Computed values

HSE06 hybrid DFT run on KRbAuBr3Cl [Pm] (remark: without LO-TO splitting) finished: highest phonon wavenumber at q = 0 (without LO–TO splitting) = 236 1/cm
r2SCAN meta-GGA run on Pb₄SnSe₅ [R3̄m, no. 166] (remark: without LO-TO splitting) finished: highest phonon wavenumber at q = 0 (without LO–TO splitting) = 154 1/cm; vs expt.: Pb0.8Sn0.2Se (alloy, Fm-3m): highest zone-centre phonon 49 cm⁻¹ (film, 300 K, infrared reflectance)
DFT (PBEsol) run on Pb₃Zr₂SnO₉ [P3m1, no. 156] (remark: without LO-TO splitting) finished: highest phonon wavenumber at q = 0 (without LO–TO splitting) = 780 1/cm
DFT (PBEsol) run on ZrAgIn₂ [P4/mmm, no. 123] (remark: without LO-TO splitting) finished: highest phonon wavenumber at q = 0 (without LO–TO splitting) = 199 1/cm
DFT (PBEsol) run on WV3N4 [Pmm2] (remark: without LO-TO splitting) finished: highest phonon wavenumber at q = 0 (without LO–TO splitting) = 711 1/cm
MACE-MPA-0 (machine-learned potential) run on SnCd₂ZnO₄ [Imma, no. 74] (remark: without LO-TO splitting) finished: highest phonon wavenumber at q = 0 (without LO–TO splitting) = 431 1/cm
MACE-MPA-0 (machine-learned potential) run on YScIn₂N₄ [C2/m, no. 12] (remark: without LO-TO splitting) finished: highest phonon wavenumber at q = 0 (without LO–TO splitting) = 496 1/cm
DFT (PBEsol) run on GaAl₄N₂As₃ [R3m, no. 160], +1.5% equibiaxial strain in (0001) (remark: without LO-TO splitting) finished: highest phonon wavenumber at q = 0 (without LO–TO splitting) = 689 1/cm
DFT (PBEsol) run on Na₂Cu₂ZrSe₄ [C2/m, no. 12] (remark: without LO-TO splitting) finished: highest phonon wavenumber at q = 0 (without LO–TO splitting) = 229 1/cm
DFT (PBEsol) run on BaAg₂As₄ [Fddd, no. 70], using the BaAg₂P₄ cell parameters (remark: without LO-TO splitting) finished: highest phonon wavenumber at q = 0 (without LO–TO splitting) = 239 1/cm
SevenNet-l3i5+D3(BJ) (machine-learned potential) run on Ba2CuNiO4 [C2/m], -3% biaxial strain in the (001) plane (remark: without LO-TO splitting) finished: highest phonon wavenumber at q = 0 (without LO–TO splitting) = 575 1/cm
MACE-MPA-0 (machine-learned potential) run on NbFe4Pd [F-43m] (remark: without LO-TO splitting) finished: highest phonon wavenumber at q = 0 (without LO–TO splitting) = 224 1/cm
PET-MAD-S 1.6 (machine-learned potential) run on MgHg₂Zn₃S₆ [P3m1, no. 156], at p = 1.5 GPa (remark: without LO-TO splitting) finished: highest phonon wavenumber at q = 0 (without LO–TO splitting) = 399 1/cm
r2SCAN meta-GGA run on HfZrTa₂Ge₂ [I4mm, no. 107], +1% [110] uniaxial strain (remark: without LO-TO splitting) finished: highest phonon wavenumber at q = 0 (without LO–TO splitting) = 241 1/cm
HISS+SOC run on Ca₂HgSi [Fm3̄m, no. 225] (remark: without LO-TO splitting) finished: highest phonon wavenumber at q = 0 (without LO–TO splitting) = 189 1/cm
MACE-MPA-0 (machine-learned potential) run on Na3CdH5 [I4/mcm] (remark: without LO-TO splitting) finished: highest phonon wavenumber at q = 0 (without LO–TO splitting) = 1531 1/cm
HSE06 hybrid DFT run on K2LiIrCl6 [I4/m] (remark: without LO-TO splitting) finished: highest phonon wavenumber at q = 0 (without LO–TO splitting) = 333 1/cm
DFT (PBEsol) run on Al₃BN₂Sb₂ [Cm, no. 8] (remark: without LO-TO splitting) finished: highest phonon wavenumber at q = 0 (without LO–TO splitting) = 820 1/cm
PET-MAD-S 1.6 (machine-learned potential) run on Cd2HfO4 [C2/m], +1.5% biaxial strain in the (001) plane (remark: without LO-TO splitting) finished: highest phonon wavenumber at q = 0 (without LO–TO splitting) = 684 1/cm
DFT (PBEsol) run on RbCrF₆ [R3̄, no. 148], -1.2% equibiaxial strain in (0001) (remark: without LO-TO splitting) finished: highest phonon wavenumber at q = 0 (without LO–TO splitting) = 653 1/cm
DFT (PBEsol) run on AuIrTe2 [R-3m] (remark: without LO-TO splitting) finished: highest phonon wavenumber at q = 0 (without LO–TO splitting) = 226 1/cm
SevenNet-0 (machine-learned potential) run on ReB [Pnma] (remark: without LO-TO splitting) finished: highest phonon wavenumber at q = 0 (without LO–TO splitting) = 588 1/cm
HSE06 hybrid DFT run on NiSn₄ [I4/mmm, no. 139], -1.2% equibiaxial strain in (001) (remark: without LO-TO splitting) finished: highest phonon wavenumber at q = 0 (without LO–TO splitting) = 177 1/cm
r2SCAN meta-GGA run on In₂AlGaTe₄ [P1, no. 1] (remark: without LO-TO splitting) finished: highest phonon wavenumber at q = 0 (without LO–TO splitting) = 316 1/cm
DFT (PBEsol) run on CsLiSnF6 [P312] (remark: without LO-TO splitting) finished: highest phonon wavenumber at q = 0 (without LO–TO splitting) = 543 1/cm
DFT (PBEsol) run on ZrTi₂CdIn₂ [I4/mmm, no. 139] (remark: without LO-TO splitting) finished: highest phonon wavenumber at q = 0 (without LO–TO splitting) = 249 1/cm
PET-OMat-S (machine-learned potential) run on ZrRuNiAl [F-43m] (remark: without LO-TO splitting) finished: highest phonon wavenumber at q = 0 (without LO–TO splitting) = 273 1/cm
rVV10 run on TaNb3Se2 [P4mm], -3% biaxial strain in the (001) plane (remark: without LO-TO splitting) finished: highest phonon wavenumber at q = 0 (without LO–TO splitting) = 242 1/cm
DFT (PBEsol) run on Ag₃Cu₂In [P6̄m2, no. 187] (remark: without LO-TO splitting) finished: highest phonon wavenumber at q = 0 (without LO–TO splitting) = 212 1/cm
DFT-LDA run on Sr2IrH5 [I4mm], +3.6% uniaxial strain along [001] (remark: without LO-TO splitting) finished: highest phonon wavenumber at q = 0 (without LO–TO splitting) = 1978 1/cm
PET-OMat-S (machine-learned potential) run on ordered W₀.₂₅Mo₀.₇₅N [Cmm2, no. 35] (remark: without LO-TO splitting) finished: highest phonon wavenumber at q = 0 (without LO–TO splitting) = 584 1/cm
DFT (PBEsol) run on Ba₂ZrSnO₆ [Fm3̄m, no. 225], at p = 4.5 GPa (remark: without LO-TO splitting) finished: highest phonon wavenumber at q = 0 (without LO–TO splitting) = 804 1/cm